{"compound": "In2GaAl3N6", "space_group": "Cm", "system": "neutral N vacancy (site 3 of 6), 36-atom cell", "method": "PBEsol", "computed largest energy gap near the Fermi level [eV]": 1.798, "computed HOMO-LUMO energy gap ΔEHL [eV]": 0.000}
{"compound": "zinc-blende cadmium selenide", "space_group": "F4̄3m", "system": "(110) slab, 8.6 Å thick film", "observed": "CdSe (wurtzite, P63mc): ionisation energy 6.62 eV ((110) face, photothreshold)", "method": "PBEsol", "ionization potential (IP) [eV]": 5.7}
{"compound": "zinc-blende SiSn", "system": "(110) slab, d_slab = 4.3 Å, hydrogen termination", "method": "HSE06@PBE", "CBM depth below vacuum [eV]": 2.8}
{"compound": "niobium digermanide (NbGe₂)", "space_group": "I4/mmm", "system": "(001) slab, 8.5 Å thick film", "observed": "bulk NbGe2 (P6222): band gap 0 eV (a metal, no gap)", "method": "PBEsol", "computed band gap [eV]": 0.0}
{"compound": "C14 Be₂Mo", "system": "neutral molybdenum-on-beryllium antisite defect (site 1 of 2), 36-atom supercell", "method": "r2SCAN", "electronic density of states near the Fermi level (within about 0.4 eV) [states/eV per atom]": 0.282}
{"compound": "Sb₂STe₂", "space_group": "R3m", "system": "atomically thin sheet, 1-layer-thick film", "method": "LDA", "remark": "doubtful", "ionization potential (IP) [eV]": 5.1}
{"compound": "Pb₆S₅Se", "space_group": "C2/m", "system": "(010) slab, 12.6 Å thick film", "method": "PBEsol", "computed Eg (direct) [eV]": 0.897}
{"compound": "zinc-blende AlP", "space_group": "F-43m", "system": "(110) surface, 7.7 Å film", "method": "LDA", "mean NN distance [angstrom]": 2.320, "slab thickness between the outermost nuclei [angstrom]": 6.157, "shortest interatomic distance [angstrom]": 2.311}
{"compound": "Co₃Ru", "space_group": "P6₃/mmc", "system": "substitutional iron on the ruthenium site, 1 in every 6 substituted", "method": "PBEsol", "electronic density of states near the Fermi level (within about 0.4 eV) [states/eV per atom]": 1.395, "spin polarization near EF [%]": 15.55, "net spin magnetic moment per cell [Bohr magnetons]": 19.77, "largest atomic spin magnetic moment [Bohr magnetons]": 2.522}
{"compound": "chalcopyrite AgInSe2", "space_group": "I-42d", "system": "(110) surface, 4.3 Å film", "method": "PBEsol", "CBM depth below vacuum [eV]": 4.0}
{"compound": "L11 NiCu", "system": "(101̄0) slab, 4.3 Å thick film", "method": "PBEsol", "remark": "doubtful", "net spin moment [μB per atom]": 0.2}
{"compound": "GeSb₂Se₂Te₂", "space_group": "R3m", "system": "atomically thin sheet, 1-layer-thick film", "method": "HSE06", "remark": "doubtful: the step to a band edge, which was taken from another method's bands, may not hold here", "computed band gap [eV]": 0.3}
{"compound": "InGaTe2", "space_group": "I222", "method": "r2SCAN", "formation energy from the elements [eV per atom]": -0.3}
{"compound": "Sc3In2GaN6", "space_group": "C2/m", "method": "PBEsol", "remark": "doubtful: it includes the strain energy of another functional's geometry", "formation energy from the elements [eV per atom]": -0.9}
{"compound": "lead(II) selenide (PbSe)", "system": "atomically thin sheet", "method": "revTPSS", "CBM depth below vacuum [eV]": 3.1}
{"compound": "VAu₄", "space_group": "I4/m", "system": "(110) slab, 13.6 Å thick film", "method": "PET-OMat-S (machine-learned potential)", "surface formation energy [J/m²]": 1.1}
{"compound": "double perovskite cesium silver indium bromide", "observed": "a = 11 Å (cubic double perovskite, powder, XRD)", "method": "r2SCAN", "lattice constant a [angstrom]": 11.06}
{"compound": "TaSiC₂", "space_group": "P3m1", "system": "neutral native tantalum interstitial, 36-atom supercell", "method": "PBE", "maximum change in position of a host atom [angstrom]": 0.387}
{"compound": "zinc-blende ZnO", "observed": "ZnO (P63mc): volume 11.90 Å³/atom (293 K, diffraction)", "method": "LDA", "cell volume per atom [Å3/atom]": 11}
{"compound": "hexagonal lanthana", "space_group": "P3̄m1", "system": "neutral oxygen vacancy (4-fold site), 30-atom supercell", "method": "PBEsol", "average outward displacement of the defect's nearest neighbors [angstrom]": 0.071, "maximum change in position of a host atom [angstrom]": 0.118}
{"compound": "Al₂PSb", "space_group": "Pmm2", "method": "PET-OMat-S (machine-learned potential)", "B0 [GPa]": 61}
{"compound": "Sn₃Si", "space_group": "P4̄m2", "method": "rSCAN", "electronic density of states near the Fermi level (within about 0.4 eV) [states/eV per atom]": 0.408}
{"compound": "PtPdSi", "space_group": "I4̄m2", "method": "PBE", "electronic density of states near the Fermi level (within about 0.4 eV) [states/eV per atom]": 0.396}
{"compound": "InGa₂AlP₄", "space_group": "Amm2", "system": "neutral aluminum-on-indium antisite defect, 32-atom supercell, elemental reference states", "method": "LDA", "remark": "doubtful: it includes the strain energy of another functional's geometry", "E_f [eV]": -0.8}
{"compound": "Cd5HgS6", "space_group": "P3m1", "system": "Sb substituting for S (site 1 of 6), 1 in 18", "method": "PBEsol", "lattice constant a [angstrom]": 4.139, "c [angstrom]": 20.42, "mean dopant-site bond length (CN = 4) [angstrom]": 2.729, "volume change per atom [%]": 1.746}
{"compound": "CoWP", "space_group": "Pnma", "system": "(010) slab, 7.5 Å thick film", "method": "PET-OMat-S (machine-learned potential)", "surface formation energy [J/m²]": 2.4}
{"compound": "TaVWSi₆", "space_group": "I4mm", "system": "(110) slab, 9.0 Å thick film", "method": "PBEsol", "surface formation energy [J/m²]": 2.4}
{"compound": "SrCdZnAs2", "space_group": "P3m1", "method": "PBEsol", "lattice constant a [angstrom]": 4.320, "c [angstrom]": 7.270}
{"compound": "WMoGe₂Si₂", "space_group": "C2/m", "system": "(100) slab, 8.1 Å thick film", "method": "BLYP", "electronic density of states near the Fermi level (within about 0.2 eV) [states/eV per atom]": 0.617}
{"compound": "silicon diselenide (SiSe₂)", "space_group": "C2/c", "system": "substitutional bromine on the selenium site, 1 in every 24 substituted", "method": "rSCAN", "net spin magnetic moment per cell [Bohr magnetons]": 1, "largest atomic spin magnetic moment [Bohr magnetons]": 0.133}
{"compound": "GeSiN₂O", "space_group": "Cm", "system": "neutral oxygen vacancy (next to 2 Si), 30-atom supercell", "method": "HSE06@PBE", "computed largest energy gap near the Fermi level [eV]": 4.775, "computed HOMO-LUMO energy gap ΔEHL [eV]": 4.775}
{"compound": "gallium trifluoride (GaF₃)", "space_group": "R3̄c", "system": "substitutional sulfur on the fluorine site, dopant: S, 16.7%", "method": "PBEsol+D3(BJ)", "net spin magnetic moment per cell [Bohr magnetons]": 1, "largest atomic spin magnetic moment [Bohr magnetons]": 0.547}